formula, space group, system, method, result, measured
A-type Y₂O₃, -, -, sX-LDA, elastic constant C33 207.7 GPa; elastic constant C44 102.5 GPa; Poisson's ratio (Hill average) 0.342; longitudinal speed of sound in a polycrystal 6.632 km/s; transverse speed of sound in a polycrystal 3.250 km/s; elastic Debye temperature 464.7 K, "Y2O3 (Ia-3): Poisson's ratio 0.307 (single crystal, Brillouin scattering), longitudinal speed of sound 6.876 km/s (polycrystal, 99.99% dense, ultrasonic pulse-echo), Debye temperature 460 K (approximate); Y2O3 (cubic, Ia-3): transverse speed of sound 3.609 km/s (polycrystal, 298 K, resonance)"
orthorhombic MnAl₆, -, [001]–[100] shear strain: +2.4%, hybrid DFT (HSE06), calculated band gap 0.0 eV, "unstrained MnAl6 (Cmcm): band gap 0 eV (metallic, no gap)"
Sn2PtS3Se3, P3m1, +1.6% biaxial strain in the (0001) plane, HSE06+D3, volume 24 Å³ per atom, -
PtPd6Ag, P4/mmm, -, DFT (r2SCAN), volume 15 Å³ per atom, -